Computed values

GaNi$_2$Mn (P4/mmm) was studied in r²SCAN+rVV10 (remark: doubtful: it includes the strain energy of another functional's geometry), where its enthalpy of formation equals -0.39 eV per atom. Measurements on GaNi2Mn (Fm-3m) find a formation enthalpy of -119.2 kJ/mol, or -0.3089 eV/atom (298 K, direct reaction calorimetry). Within MACE-MPA-0 (machine-learned potential), MnGe$_4$ (Im$\bar{3}$m) is found to have an enthalpy of formation of 0.16 eV per atom. Within PBEsol, ScLaO$_3$ (P$\bar{6}$m2) is found to have an enthalpy of formation of -3.29 eV per atom. Within r²SCAN+D3(BJ), LaAuSi (Pmmm) (remark: doubtful: it includes the strain energy of another functional's geometry) is found to have an enthalpy of formation of -0.93 eV per atom. Within optB86b-vdW, AgLuBaSe$_3$ (Cmcm) (remark: doubtful: it includes the strain energy of another functional's geometry) is found to have an enthalpy of formation of -1.55 eV per atom. Within HSE06, AuAg$_3$Ca$_4$As$_4$ (Imm2) is found to have an enthalpy of formation of -0.86 eV per atom. PtCuPd$_4$Fe$_2$ (Cmmm) was studied in PBEsol, where its enthalpy of formation equals -0.09 eV per atom. Al$_6$Zr$_2$Y (P6/mmm) was studied in r2SCAN, where its enthalpy of formation equals -0.51 eV per atom. MgSr$_2$As$_2$ (Cmc2$_1$) was studied in MACE-MPA-0 (machine-learned potential), where its enthalpy of formation equals -1.06 eV per atom. NaInS2 (R3m) was studied in PBEsol, where its enthalpy of formation equals -0.88 eV per atom. Within PBEsol, LiInSnTe3Se (P1) is found to have an enthalpy of formation of -0.42 eV per atom. Within r²SCAN+rVV10, ZrHf$_2$S$_3$Te$_3$ (P3m1) is found to have an enthalpy of formation of -1.41 eV per atom. VTiZrN$_3$ (Imm2) was studied in MACE-MPA-0 (machine-learned potential), where its enthalpy of formation equals -1.47 eV per atom. S1 Se1 Te2 Ti2 (P3m1) was studied in r²SCAN+D3(BJ), where its enthalpy of formation equals -0.96 eV per atom. PdAg$_2$Cu (I4/mmm) was studied in RPA@r²SCAN, where its enthalpy of formation equals -0.04 eV per atom. TaNbS$_3$Se (P3m1) was studied in rVV10, where its enthalpy of formation equals -1.05 eV per atom. Within r2SCAN, AlAgPdPt (P4mm) is found to have an enthalpy of formation of -0.66 eV per atom. Within HSE06, LaScSi$_2$ (Amm2) is found to have an enthalpy of formation of -0.75 eV per atom. Within r2SCAN, PdIrHf$_2$ (I4/mmm) is found to have an enthalpy of formation of -0.83 eV per atom. HgSr$_2$As$_2$ (Cmc2$_1$) was studied in PET-MAD-S 1.6 (machine-learned potential), where its enthalpy of formation equals -1.04 eV per atom. Within r2SCAN, NbIrZn (P-6m2) is found to have an enthalpy of formation of -0.41 eV per atom. Within PBEsol, Na$_3$K$_3$Sb$_2$AsH$_3$ (R3) is found to have an enthalpy of formation of -0.29 eV per atom. Within PBEsol, Cu$_3$AuPd$_2$ (P4/mmm) is found to have an enthalpy of formation of -0.11 eV per atom. Ga$_2$SiO$_5$ (Cmcm) was studied in r²SCAN+D3(BJ) (remark: doubtful: it includes the strain energy of another functional's geometry), where its enthalpy of formation equals -2.35 eV per atom. Within r2SCAN, Rh$_2$Ir$_2$YCa (Imm2) is found to have an enthalpy of formation of -0.68 eV per atom. Within HSE06+D3(BJ), BiSbAlS4Br (Cm) is found to have an enthalpy of formation of -0.83 eV per atom. SbGaSSe$_2$ (R3m) was studied in optB88-vdW, where its enthalpy of formation equals -0.45 eV per atom. In$_8$Mg (I4/mmm) was studied in PBEsol+D3(BJ), where its enthalpy of formation equals -0.02 eV per atom. CsRb5Au2C8N8 (P1) was studied in r2SCAN, where its enthalpy of formation equals -0.27 eV per atom. Mo$_3$NbTa (I4mm) was studied in LAK, where its enthalpy of formation equals -0.15 eV per atom. Within PET-MAD-S 1.6 (machine-learned potential), AlGaInSb$_3$ (Cmc2$_1$) is found to have an enthalpy of formation of -0.22 eV per atom. Within LDA, NbSi (Cmcm) is found to have an enthalpy of formation of -0.63 eV per atom.